Crystal; Symmetry; System; observed; Method; Remark; Result
Mg4CsAs3; No. 123; -; -; rSCAN; -; conduction-band effective mass 0.35 mₑ
Pt3SnHfSe10; No. 156; pressure: 1.5 GPa; -; DFT-LDA; -; cell volume per atom 21 A^3/atom
MoZr5C2N4; No. 187; -; -; hybrid DFT (HSE06); doubtful: it includes the strain energy of another functional's geometry; formation energy per atom -1.2 eV atom⁻¹
Lu3Zr2N4; P-3m1; on the lattice of Y3Zr2N4; -; LAK; -; electronic DOS in a window of about ±0.2 eV centered on the Fermi energy 0.417 states/eV per atom
wolframite-type magnesium wolframate; No. 13; (001) plane strained biaxially by +0.8%; unstrained MgWO4 (P2/c): volume 10.98 Å³/atom (diffraction); PET-OMAD-S (machine-learned potential); -; cell volume per atom 11 A^3/atom
CrTiNa2Se4; No. 10; -; -; DFT (r2SCAN); -; "lattice constant a 6.589 angstrom; unit-cell edge length b 3.783 angstrom; c lattice constant 7.147 angstrom; density 4.522 g/cm³; average nearest-neighbor distance ⟨dNN⟩ 2.685 angstrom; cell angle beta (conventional cell) 107.8 deg"
AcRbTe2; No. 194; -; -; SevenNet-0 (machine-learned potential); -; softest optical mode frequency at q = 0 (negative if unstable) 18.00 cm-1
Fe2MnSi; No. 225; +2.4% shear, axes [110] and [001]; -; DFT-LDA; -; "electronic DOS in a window of about ±0.2 eV centered on the Fermi energy 0.983 states/eV per atom; avg. Fermi velocity vF 1.370 10⁵ m/s; degree of spin polarisation around EF 97.70 %; largest on-site spin moment 2.774 Bohr magnetons"